DFT results

When K2MnCl4 in No. 64 is calculated with r2SCAN+U+rVV10, the net spin moment is 0.00 Bohr magnetons per atom. We ran r2SCAN on KRuO3 in No. 148 and found that its cell volume per atom is 14.5 Å³ per atom. When BaLu2O4 in Fd-3m is calculated with r2SCANh, the net spin moment is 0.00 Bohr magnetons per atom. When SrMnO3 in Pnma is calculated with r2SCAN, the maximum on-site magnetic moment is 2.39 μ_B, the saturation magnetisation μ_0M_s is 0.00 T and the magnetic energy difference ΔE = E_other − E_FM (lowest-energy other order) is -143 meV per magnetic atom. In the lab, SrMnO3 (cubic, Pm-3m) shows an ordered moment of 2.6 μB (for Mn, 77 K). When B2O3 in No. 43 is calculated with r2SCAN, the mass density is 2.15 g/cc, the energy relative to the most stable decomposition products is 36 meV/atom and the atomization energy per atom is 6.69 eV per atom. When B2O3 (amorphous, vitreous) is measured, the density is 1.8766 g/cm³ (273 K). When B2O3 (hexagonal, P3121) is measured, the cohesive energy is 6.4718 eV per atom (0 K). We ran PBE on CsAgCl3 in No. 139 and found that its cell volume per atom is 30.1 Å³ per atom. Measurements on it find a volume of 28.23 Å³/atom (diffraction). When Nb2Fe3Si in P63/mmc (double counting: fixed, kelvin: 600) is calculated with PBEsol+DMFT at 600 K with a fixed double counting, paramagnetic, the E_g (DMFT, paramagnetic) is 0.0 eV, the DMFT mass enhancement is 2.3, the γ per formula unit (DMFT) is 65.4 mJ/(mol K²), the max. long-lived local moment m_z (DMFT, PM phase) is 1.0 μ_B and the largest single-axis instantaneous local moment from dynamical mean-field theory is 1.99 μ_B. When KAgS in No. 129 is calculated with HSEsol, the computed VBM–CBM gap is 1.63 eV. When NiMnI in No. 164 is calculated with r2SCAN+rVV10 (remark: the magnetic order is undecided), the maximum on-site magnetic moment is 4.10 μ_B, the saturation magnetisation μ_0M_s is 0.89 T, the magnitude of the spin polarization at the Fermi level is 100 % and the magnetic energy difference ΔE = E_other − E_FM (lowest-energy other order) is -0.2 meV per magnetic atom. We ran r2SCAN+rVV10 on CoPdS2Br2 in No. 164 (remark: the magnetic order is undecided) and found that its net spin moment is 0.50 Bohr magnetons per atom. We ran a Pourbaix diagram (r2SCAN, with tabulated energies of ions and oxides) on ordered BaHf0.5Zr0.5O3 in No. 123 (pH: 7) and found that its ΔG_pbx (pH 7, 1.23 V) is 0.22 eV per atom, its mole fraction of constituent elements other than O and H leached or evolved as gas at 1.23 V, pH 7 is 50 % and its V(O-containing solid products)/V(parent) at pH 7, E = 1.23 V is 0.5. When Na2LiP in P63/mmc is calculated with LAK, the mass density is 1.78 g/cc and the energy relative to the most stable decomposition products is -9 meV/atom.